Q: What does PBEsol give for Fe6CoPt in P4/mmm?
A: The volume is 12 Å³ per atom.

As measured, SiO2 (P3221) has a volume of 12.56 Å³/atom (298 K, diffraction).
Task: estimate the PBEsol result for silicon(IV) oxide in Pccn.
Answer: volume 14 Å³ per atom

Task: estimate the PBE result for ScYGa2N4 in R3m.
Answer: volume 11 Å³ per atom

Task: estimate the GFN1-xTB (tight binding) result for W4GaS8 in F-43m (-0.75% biaxial strain in the (001) plane).
Answer: volume 18 Å³ per atom

Q: What does PBE give for LuScSi2O7 in C2?
A: The volume is 12 Å³ per atom.

Task: estimate the PBE result for Hf3SiO8 in Cmmm.
Answer: volume 11 Å³ per atom

Task: estimate the PBE result for Ga3AlP2As2 in Cm (+0.75% uniaxial strain along [001]).
Answer: volume 22 Å³ per atom

Task: estimate the r2SCAN result for GaAl in C2/m (+2% biaxial strain in the (001) plane).
Answer: volume 17 Å³ per atom